Calculated properties

PaCl4 [I41/amd]
functional: SevenNet-0 (machine-learned potential)
mean atomic volume: 27.6 Å3/atom
experimental value: volume = 26.25 Å³/atom (diffraction)

Ni₃Ag₃Al₂ [Pmm2]
functional: HSE
mean atomic volume: 13.9 Å3/atom

Y2Cu2O2SeS [Imma]
functional: HSE
mean atomic volume: 15.9 Å3/atom

CsGaBr₄ [Pnma]
functional: PET-OMAD-S (machine-learned potential)
mean atomic volume: 37.6 Å3/atom

NiO [P42/mmc]
functional: r²SCAN
mean atomic volume: 9.6 Å3/atom
experimental value: NiO (Fm-3m): volume = 9.11 Å³/atom (diffraction)

TaRuAu [I4mm]
functional: r2SCAN+rVV10+SOC
mean atomic volume: 16.1 Å3/atom

BaSrCuSi₂O₇ [P2₁]
functional: GGA-PBEsol
mean atomic volume: 14.4 Å3/atom

Rh₆Al₂B [Fm3̄m]
functional: r2SCAN+SOC
mean atomic volume: 13.2 Å3/atom

Cu4Al [C2/m]
functional: r²SCAN
mean atomic volume: 12.2 Å3/atom

BeCdZnTe₃ [P3m1]
functional: HSE
mean atomic volume: 28.7 Å3/atom

Li₂BaAs₂ [I4/mmm]
functional: HSE
mean atomic volume: 21.8 Å3/atom

Ba₃Ag₄Sn₂ [C2/m]
functional: PET-OMat-S (machine-learned potential)
mean atomic volume: 32.5 Å3/atom

Cu₃AgSi₂Se₆ [P1]
functional: GGA-PBEsol
mean atomic volume: 21.3 Å3/atom

Sc₆AsP₂Sb₃ [C2/m]
functional: r²SCAN
mean atomic volume: 22.2 Å3/atom

ordered Cs₂Rb₀.₅Na₀.₅As [Amm2]
functional: PET-OMAD-S (machine-learned potential)
mean atomic volume: 41.3 Å3/atom

In₃GaBP₂As₃ [C2]
functional: MACE-MPA-0 (machine-learned potential)
mean atomic volume: 23.8 Å3/atom

Ni₅GaAs [P4/mmm]
functional: GGA-PBEsol
mean atomic volume: 11.8 Å3/atom

ordered In₀.₅Ga₀.₅P₀.₇₅As₀.₂₅ [P3m1]
functional: GGA-PBEsol
mean atomic volume: 23.3 Å3/atom

Rh₂InSn [I4/mmm]
functional: r²SCAN
mean atomic volume: 16.7 Å3/atom

Ta2VO6 [P42/mnm]
functional: r2SCAN+rVV10
remark: not the ground state
mean atomic volume: 11.4 Å3/atom
experimental value: volume = 11.05 Å³/atom (diffraction)

CeU₃B₃C₅ [Pmm2]
functional: SevenNet-0 (machine-learned potential)
mean atomic volume: 12.0 Å3/atom

RbCrCl₃ [C2/c]
functional: r2SCAN+rVV10
remark: not the ground state
mean atomic volume: 26.0 Å3/atom

MgCd₂Y₄Ag [I4mm]
functional: GGA-PBEsol
mean atomic volume: 24.8 Å3/atom

ordered Cd₀.₆Zn₀.₄Te₀.₈Se₀.₂ [Cm]
functional: GAM
mean atomic volume: 34.1 Å3/atom

ScGeSb [P4/nmm]
functional: GGA-PBEsol
mean atomic volume: 20.8 Å3/atom

Nb₂ZrVB₃ [Cm]
functional: r²SCAN
mean atomic volume: 13.6 Å3/atom

Hf2Pt3Pd [P4mm]
functional: PET-MAD-S 1.6 (machine-learned potential)
mean atomic volume: 17.1 Å3/atom

Cs₂CdNiF₆ [Fm3̄m]
functional: LDA+U
remark: not the ground state
mean atomic volume: 14.9 Å3/atom

HfZrN [P2/m]
functional: PET-OMAD-S (machine-learned potential)
mean atomic volume: 15.5 Å3/atom

Sc₆RuCo [I4/mmm]
functional: r²SCAN
remark: doubtful
mean atomic volume: 20.7 Å3/atom

YScInAl [F4̄3m]
functional: r2SCAN+SOC
mean atomic volume: 22.9 Å3/atom

Ba₂Pt₄InSn [P3̄m1]
functional: r²SCAN
mean atomic volume: 25.9 Å3/atom